r²SCAN gives La$_4$SnSe$_3$ in #139 (-0.8% [100] uniaxial strain) a mean atomic volume of 30.3 Å3/atom. HSE06 predicts that Ag$_4$SrP$_2$ in #166 has a mean atomic volume of 20.0 Å3/atom. CHGNet 0.3.0 (machine-learned potential) predicts that GaAlAs2 in P3m1 has a mean atomic volume of 23.7 Å3/atom. r²SCAN predicts that AgAlSe2 in R-3m has a mean atomic volume of 23.2 Å3/atom. In experiments on AgAlSe2 (I-42d), the volume is 23.83 Å³/atom (diffraction). LDA gives LaAu4Pd in F-43m a mean atomic volume of 18.8 Å3/atom. PET-OMAD-S+D3(BJ) (machine-learned potential) gives 21R-SiC in R3m (+2.4% uniaxial strain along [1-100]) a mean atomic volume of 10.3 Å3/atom. As measured, unstrained SiC (P3m1) has a volume of 10.34 Å³/atom (diffraction). BEEF-vdW predicts that HfNbCN in #123 has a mean atomic volume of 11.5 Å3/atom. r2SCAN+D3(BJ) predicts that In$_5$NP$_3$As in #44 (-3% [100] uniaxial strain) has a mean atomic volume of 23.3 Å3/atom. SevenNet-l3i5 (machine-learned potential) predicts that CeZrPd$_2$Sb$_2$ in #12 (-1.5% [11-20] uniaxial strain) has a mean atomic volume of 22.2 Å3/atom. PBEsol gives BaMgTe$_2$ in #160 a mean atomic volume of 32.8 Å3/atom. GFN1-xTB (tight binding) predicts that rhombohedral boron nitride (+0.75% (0001) biaxial strain) has a mean atomic volume of 9.4 Å3/atom. Experiment gives unstrained BN (F-43m) a volume of 5.91 Å³/atom (diffraction). r2SCAN+D3(BJ) predicts that MgVI4 in R-3m (+2.4% uniaxial strain along [11-20]) has a mean atomic volume of 33.8 Å3/atom.